Al3Cu4Ag3 [P3m1]
functional: PBEsol
mean atomic volume: 14.2 Å³ per atom

cubic perovskite CoLaO3, at a pressure of 3 GPa
functional: PBEsol
mean atomic volume: 10.7 Å³ per atom
measured: CoLaO3 (Pm-3m) at ambient pressure: volume 11.15 Å³/atom (diffraction)